First-principles data

[r2SCAN meta-GGA] Li2CdGeS4 (space group Pmn21): mass per unit volume = 3.18 g/cm³, E_compound − E_competing phases = -10 meV per atom, E_coh = 3.49 eV/atom
[HSE06 hybrid DFT] VCu3Te3Se (space group R3m): calculated lowest direct bandgap = 1.52 eV, mass per unit volume = 5.68 g/cm³, E_compound − E_competing phases = 51 meV per atom
[the study of adsorption in HSE06 (starting from r²SCAN's structures)] WIr2Zn (space group P4/mmm), (001) surface, slab: large (remark: on one of two sides that nearly tie): E_ads of H2O (HSE06) = -0.37 eV, adsorption energy of H2O relative to that of NH3 at the HSE06 level = 0.491 eV
[r2SCAN meta-GGA] Cd3Ti3O (space group Fd-3m): bulk modulus K = 109 GPa
[r2SCAN meta-GGA] La2MgCu2 (space group P4/mbm): formation energy E_f of the most favorable swap defect between two different elements = 1.09 eV
[r2SCAN meta-GGA] NiMn2VP2 (space group Pmc21): E_form = -0.7 eV/atom
[a hydrogen-like model (on r²SCAN's band mass)] Ba2In2O5 (space group Ima2), Lu on Ba's site (remark: a hydrogen-like estimate): HSE06 donor ionization energy = 0.02 eV, HSE06 energy separation between the deepest defect level and the nearest band edge = 0.02 eV
[r2SCAN meta-GGA] KSnO2 (space group P-1): bulk modulus K = 33 GPa
[r2SCAN meta-GGA] KTa2Nb2O6 (space group P4/mmm): mass per unit volume = 8.07 g/cm³, E_compound − E_competing phases = 9 meV per atom, E_coh = 6.77 eV/atom, D(EF) = 0.20 per eV per atom
[r2SCAN meta-GGA] GaHfPd2 (space group P63/mmc): mass per unit volume = 11.42 g/cm³, E_compound − E_competing phases = 16 meV per atom, E_coh = 5.13 eV/atom, D(EF) = 0.54 per eV per atom
[r2SCAN meta-GGA] YLi5S4 (001) (space group P2/m): IP = 4.6 eV
[r²SCAN+rVV10] Zr6ON2 (space group P-31m): bulk modulus K = 174 GPa
[r2SCAN meta-GGA] double hexagonal close-packed lanthanum (20-23): workfunction = 2.9 eV [measured: La (P63/mmc): work function 3.5 eV (photoelectric measurement)]
[r²SCAN+U+rVV10] Mn7CdBa16I48 (space group P-1): G = 9 GPa, elastic modulus = 24 GPa
[r2SCAN meta-GGA] Fe4YSi2 (space group Pnnm): volume = 14 Å^3/atom
[r2SCAN meta-GGA] Sn6Mn6Sm (space group P6/mmm): volume = 20 Å^3/atom
[r2SCAN meta-GGA] Ti3RhN (space group Cmcm), (130) surface (remark: on (130), O next to Ti, H to Rh and Ti): kinetic barrier to dissociation of surface-bound H2O with the r2SCAN meta-GGA = 0.14 eV, r2SCAN energy of H2O fragments coadsorbed on neighboring sites = -3.23 eV, ETS(H2O dissociation, r²SCAN) = -0.805 eV
[r²SCAN+rVV10] Mg7La2 (space group R-3m): bulk modulus K = 39 GPa
[r2SCAN meta-GGA] Rb2TeSe4 (space group C2/m): mass per unit volume = 4.38 g/cm³, E_compound − E_competing phases = -17 meV per atom, E_coh = 2.73 eV/atom
[r2SCAN meta-GGA] CsTeSe3 (space group P21/c): net spin moment = 0.0 μB/atom
[r²SCAN+rVV10] KRe2O4F7 (space group P2/c): G = 15 GPa, elastic modulus = 36 GPa
[r2SCAN meta-GGA] C15 YIr2 (space group Fd-3m): mass per unit volume = 14.68 g/cm³, E_coh = 7.00 eV/atom, D(EF) = 0.523 per eV per atom
[r2SCAN meta-GGA] Ba3MgTaNbO9 (space group P3m1), (01-12) surface: surface formation energy = 1.0 J/m2
[HSE06 hybrid DFT] KSi3As3 (space group Pbam): calculated VBM–CBM gap = 2.0 eV
[r2SCAN meta-GGA] MgZn2-type Re2Y, NSP calculation: volume = 19 Å^3/atom
[r²SCAN+rVV10] AgY5Te4 (110) (space group I4/m): workfunction = 3.3 eV
[r2SCAN meta-GGA] Al3Ta2 (100) (space group C2/m): workfunction = 4.1 eV
[r2SCAN meta-GGA] Zr3SiN (space group Cmcm): G = 103 GPa, elastic modulus = 258 GPa
[a search for surface states (r²SCAN+rVV10)] Ga4Cu3AgTe8 (space group P1) (remark: may differ on a face or cut of like energy): calculated surface Eg with a semi-local functional = 0.73 eV
[DFT (PBEsol)] Sc3SbTe2 (space group R-3m): G = 38 GPa, elastic modulus = 98 GPa
[r2SCAN meta-GGA] Cu2SrGeSe4 (space group Ama2): mass per unit volume = 5.24 g/cm³, E_compound − E_competing phases = 12 meV per atom, E_coh = 3.76 eV/atom [measured: density 5.279 g/cm³ (orthorhombic, single crystal, from X-ray cell)]
[r²SCAN+rVV10] ZnAg2SiSe4 (010) (space group Pc): IP = 5.9 eV